DFT results

gallium aluminum arsenide GaAl2As3 [I-4m2] / GGA-PBEsol / shear modulus (Hill average): 40.58 GPa / Young's modulus (Hill average): 102.3 GPa
cesium platinum sulfide CsPt2S3 [R-3m] / MACE-MPA-0 (machine-learned potential) / shear modulus (Hill average): 15.75 GPa / Young's modulus (Hill average): 40.96 GPa / elastic constant C11: 76.61 GPa / elastic constant C12: 23.73 GPa / elastic constant C13: 17.59 GPa / elastic constant C33: 46.77 GPa
Ge6S5Se [Amm2], at 1 GPa / revPBE / computed band gap: 0.00 eV
ordered Ga1.5Al0.5O3 [R3], (0001) plane strained biaxially by +1.6%, remaining dimensions unchanged / r²SCAN / mean electron mass: 0.28 electron masses
ordered Hf0.75Zr0.25SSe [P3m1], (0001) biaxial strain, ε = +1.6% / HSE06@PBE / computed band gap: 1.49 eV
BaTeF6 [Fdd2], -1% uniaxial strain along [010] / PET-OMat-S (machine-learned potential) / volume: 17.2 Å³ per atom [experiment: unstrained BaTeF6 (Fdd2): volume = 16.11 Å³/atom (diffraction)]
V2MnSi [Fm-3m] / LDA (VWN) / density of states within about 0.2 eV of the Fermi level: 1.379 states/eV per atom / mean Fermi velocity: 2.310 10⁵ m/s / spin polarisation near the Fermi level: 32.88 % / largest spin moment on one atom: 0.543 μB
lithium niobium bismuth oxide Li2NbBiO6 [R3], ε = +2% along [0001], all other strain components zero / LAK / computed smallest direct gap: 2.218 eV
PdNi3GeSi [Pmma], at 1.5 GPa / revPBE / density of states within about 0.4 eV of the Fermi level: 0.581 states/eV per atom
gallium aluminum phosphide Ga2AlP3 [Imm2] / GGA-PBEsol / volume: 20.2 Å³ per atom
potassium tantalum oxide K3TaO8 [I-42m], (001) plane strained biaxially by +1.5%, remaining dimensions unchanged / LDA / computed band gap: 3.03 eV
gold zinc hafnium sulfide Au2ZnHfS4 [I-42m] / BLYP (remark: doubtful) / hole mass (harmonic mean over directions): 3.871 m_e